Calculated properties

Crystal & Symmetry & Case & expt. & Method & Remark & Result \\
\hline
TiSb$_{2}$ (101) & I4/mcm, #140 & t$_{film}$ = 8.8 Å & - & DFT (PBE) & - & work function φ 4.13 eV \\
HfZrSiO$_{6}$ & P1, #1 & - & - & DFT (PBEsol) & - & average electron effective mass 0.60 mₑ \\
BaCuInH6 & F-43m & (110) surface, 8.1 Å film & - & PBE+D4 & doubtful: it includes the strain energy of another functional's geometry & γ$_{surf}$ 0.78 J/m2 \\
beta-K$_{2}$CO$_{3}$ & - & neutral C vacancy (VC), 36-atom cell, μ$_{i}$ = μ$_{i}$(pure element) & - & DFT (PBEsol) & - & E$_{form}$ 6.71 eV \\
SnSi4C5 & R3m & B substituting for C (site 5 of 5), 20% B & - & DFT (PBEsol) & - & calculated HOMO-LUMO gap 0.000 eV \\
ZrTiO$_{4}$ (100) & I$\bar{4}$m2, #119 & t$_{film}$ = 3.9 Å & - & HSE06 hybrid DFT & - & E$_{vac}$ − E$_{CBM}$ 3.01 eV \\
BaAg2SnS4 & I222 & Sb substituting for Sn, 1 in 4 & - & r2SCAN meta-GGA & - & ΔE$_{sub}$ 1.74 eV \\
Pb5SSe2Te2 & R3m & (010) surface, 4.4 Å film & - & DFT (PBE) & - & E$_{vac}$ − E$_{CBM}$ 3.33 eV \\
fluorite CdF$_{2}$ (111) & - & t$_{film}$ = 19.0 Å & bulk CdF2 (Fm-3m): smallest direct gap 8.4 eV & DFT (PBE) & - & calculated direct band gap 3.269 eV \\
CoCu$_{3}$ (110) & Fm$\bar{3}$m, #225 & t$_{film}$ = 4.1 Å & - & DFT (PBE) & - & work function φ 4.71 eV \\
IrO2 & Pa-3 & (001) surface, 4.9 Å film & - & DFT (PBEsol) & - & work function φ 5.48 eV \\
TaNbCS (010) & Imm2, #44 & t$_{film}$ = 7.9 Å & - & DFT (PBEsol) & - & work function φ 4.60 eV \\
CeCuSb2 & P4/nmm & - & - & DFT (PBEsol) & - & formation enthalpy -0.66 eV atom⁻¹ \\
YScTa$_{2}$O$_{8}$ & P1, #1 & - & - & MACE-MPA-0 (machine-learned potential) & - & formation enthalpy -3.35 eV atom⁻¹ \\
MgCdZn$_{2}$S$_{4}$ (11$\bar{2}$0) & P3m1, #156 & t$_{film}$ = 9.8 Å & - & DFT (PBEsol) & - & γ$_{surf}$ 0.44 J/m2 \\
Ti4VCN4 & R3m & - & - & DFT-LDA & doubtful: it includes the strain energy of another functional's geometry & formation enthalpy -1.77 eV atom⁻¹ \\
HfZrTiN$_{3}$ & C2, #5 & S replacing N (SN) (site 3 of 3), substituted fraction x = 1/15 & - & DFT (PBEsol) & - & density of states within about 0.4 eV of the Fermi energy 0.394 states/eV per atom \\
GaAl$_{6}$BP$_{8}$ & P$\bar{4}$2m, #111 & neutral Al vacancy (VAl) (site 2 of 3), 32-atom cell, μ$_{i}$ = μ$_{i}$(pure element) & - & DFT (PBE) & - & E$_{form}$ 4.62 eV \\
InGaO$_{3}$ & R32, #155 & neutral In vacancy (VIn), 40-atom cell, μ$_{i}$ = μ$_{i}$(pure element) & - & MACE-MPA-0+D3(BJ) (machine-learned potential) & - & E$_{form}$ 7.47 eV \\
Ti$_{3}$Mo$_{3}$C$_{4}$Si$_{2}$ & P3m1, #156 & - & - & DFT (PBEsol) & - & formation enthalpy -0.55 eV atom⁻¹ \\
Rb$_{2}$O$_{6}$IBr & R3m, #160 & - & - & DFT (PBEsol) & - & compression modulus 21 GPa \\
ZrWC$_{2}$ (11$\bar{2}$0) & P$\bar{6}$m2, #187 & t$_{film}$ = 6.1 Å & - & WC & - & work function φ 3.12 eV \\
Ga$_{6}$Te$_{5}$Se & - & nanosheet & - & HSE06@PBE & - & calculated energy band gap 2.17 eV \\
scheelite ZrGeO$_{4}$ (001) & - & t$_{film}$ = 13.2 Å & - & HSE06@PBE & - & E$_{vac}$ − E$_{CBM}$ 2.92 eV \\
TaNbCN & P3m1 & - & - & DFT-LDA & - & density of states within about 0.4 eV of the Fermi energy 0.380 states/eV per atom \\
Rh (111) & - & t$_{film}$ = 8.9 Å & work function 5.46 eV (single crystal, (111) face, recommended value from a review of measurements) & DFT (PBEsol) & - & work function φ 5.28 eV \\
AlGa$_{5}$P$_{3}$As$_{3}$ & Cm, #8 & - & - & PBEsol+D3 & - & harmonic mean of the directional hole effective masses 0.175 mₑ \\
rock-salt ZnO & Fm-3m & (110) surface, 7.7 Å film & - & DFT (PBE) & - & γ$_{surf}$ 1.41 J/m2 \\
CsRbSCl$_{6}$ & F$\bar{4}$3m, #216 & Se replacing S (SeS), substituted fraction x = 1/4 & - & HSE06@PBE & - & calculated largest eigenvalue gap in the neighborhood of the Fermi level 3.092 eV; calculated HOMO-LUMO gap 3.092 eV \\
4H-SnS$_{2}$ & P6$_{3}$mc, #186 & nanosheet, 4 monolayers & SnS2 (P-3m1): electron affinity 4.16 eV (single crystal, 300 K, slight surface contamination, possible band bending, XPS and IPES) & DFT-LDA & doubtful & E$_{vac}$ − E$_{CBM}$ 5.61 eV \\
In3P2As & Imm2 & (010) surface, 19.2 Å film & - & HSE06 hybrid DFT & - & E$_{vac}$ − E$_{CBM}$ 4.14 eV \\
TaNb3O8 & Cmmm & (010) surface, 10.5 Å film & - & MACE-MPA-0 (machine-learned potential) & - & γ$_{surf}$ 0.95 J/m2 \\